At the MACE-MPA-0 (machine-learned potential) level, NaBiZr2O6 (space group C2/m) shows a formation energy of -2.61 eV per atom. At the DFT-PBEsol level, a slab cut parallel to the (100) plane of Ca3Hg2 (thickness ≈ 8 Å, Tl substituted for the outermost Hg) shows an average distance from each atom to its closest neighbor of 3.137 angstrom, a geometric thickness (center to center of the outermost atoms) of 6.735 angstrom and a distance from a substituted site to the nearest host atom in the film of 3.138 angstrom. According to MS2, CsRbZn2Br6 (space group P-6m2) (remark: doubtful: it includes the strain energy of another functional's geometry) has an enthalpy of mixing ΔH_mix from the P63/mmc end members CsZnBr3 and RbZnBr3 of 1.111 meV per atom. At the DFT-PBEsol level, the (001) surface of Na2Be2O3 (space group P21/c) (12.3 Å film) shows an E_vac − E_CBM of 1.56 eV. Experiment gives YCo5 (P6/mmm) an ordered moment of 1.77 μB (for Co, polarized neutron diffraction). At the DFT (LDA) level, YCo5 (space group P6/mmm) shows a D(E) averaged from about 0.4 eV below to about 0.4 eV above E_F of 1.368 states/eV per atom, a spin polarization P close to the Fermi level of -69.81 % and a maximum local spin moment of 1.487 Bohr magnetons. At the GW (G₀W₀@PBE) level, NaLi3H4 (space group Pm-3m) shows a theoretical band gap E_g of 5.44 eV. According to DFT-PBEsol, a zinc substitutional on tin in Nb6SnPb (space group Pm-3) (substituted fraction x = 1/4) has a cell parameter a of 5.262 angstrom, an average bond length at the dopant site (12 nearest neighbors) of 2.866 angstrom and a lattice volume change on a per-atom basis of -0.982 %. At the SevenNet-0 (machine-learned potential) level, the (100) surface of WMo (space group Cmmm) (t_film = 6.4 Å) shows a γ_surf of 4.22 J/m². According to DFT-r2SCAN, a neutral O vacancy (site 3 of 3) in BaSrTa2O6 (space group P4/mmm) (30-atom cell, from the pure elements) has a formation enthalpy of 6.74 eV. At the vdW-DF-cx level, the (100) surface of BaH2 (space group Pnma) (13.3 Å film) shows an IP of 4.47 eV. According to DFT-PBEsol, the (010) surface of ZrTi2N3 (space group Immm) (8.7 Å film) has a D(E) averaged from about 0.2 eV below to about 0.2 eV above E_F of 0.482 states/eV per atom. According to DFT-PBEsol, Tl2ClBr (space group R-3m) has a lowest zone-center optical phonon frequency (negative if imaginary) of 34.03 1/cm. At the rev-vdW-DF2 level, Ni3Cl5Br (space group Cm) shows a net spin moment of 0.67 Bohr magnetons per atom. According to DFT-PBEsol, the (010) surface of In4AlSb5 (space group Cm) (t_film = 9.1 Å) has an IP of 4.65 eV. According to DFT-PBEsol, a neutral silver-site vacancy in AgYO2 (space group P63/mmc) (supercell size: 32 atoms) has a mean outward relaxation of the nearest neighbours around the defect of 0.112 angstrom and a maximum displacement of a host atom from its unrelaxed position of 0.114 angstrom. When bulk Ga0.2In0.8Sb (alloy, F-43m) is measured, the band gap is 0.23 eV (polycrystal, 300 K, electrical and optical). According to PBE+D3(BJ), the (11-20) surface of In4GaSb5 (space group R3m) (t_film = 9.3 Å) has a theoretical direct band gap of 0.728 eV. According to DFT-PBEsol, a neutral Si vacancy (site 5 of 9) in Ge5Si9 (space group R3m) (42-atom cell) has a mean outward relaxation of the nearest neighbours around the defect of -0.366 angstrom and a maximum displacement of a host atom from its unrelaxed position of 0.417 angstrom. According to DFT-PBEsol, the (010) surface of Fe3Co2 (space group Fmmm) (t_film = 5.9 Å) has an average distance from each atom to its closest neighbor of 2.384 angstrom, a film thickness (nucleus to nucleus) of 4.001 angstrom and a minimum nearest-neighbour distance of 2.354 angstrom. According to PET-OMat-S (machine-learned potential), Zn5SSe2Te2 (space group Cm) has a formation energy of -0.61 eV per atom. At the PET-OMat-S (machine-learned potential) level, the (110) surface of Heusler LiAg2In (space group Fm-3m) (t_film = 7.1 Å) (remark: doubtful: the cell's symmetry or starting geometry may have kept it from a lower structure) shows a γ_surf of 0.67 J/m². According to DFT-PBE, an isolated sheet of TaSeS has an average distance from each atom to its closest neighbor of 2.522 angstrom, a geometric thickness (center to center of the outermost atoms) of 3.484 angstrom, a cell parameter a of 5.888 angstrom, an average distance from S to its 3 nearest neighbors of 2.471 angstrom and an average distance from Se to its 3 nearest neighbors of 2.624 angstrom. According to DFT-r2SCAN, a neutral oxygen-site vacancy in sodium orthovanadate (space group I-42m) (pure-element reservoirs, 32-atom supercell) (remark: doubtful: it includes the strain energy of another functional's geometry) has a formation enthalpy of 5.30 eV. According to DFT-PBEsol, Mo4CoPtNi2 (space group P4/mmm) has a mean atomic volume of 13.3 A^3/atom. At the DFT-PBE level, an isolated sheet of niobium disulfide (space group P63/mmc) (4 monolayers) shows a workfunction of 6.19 eV.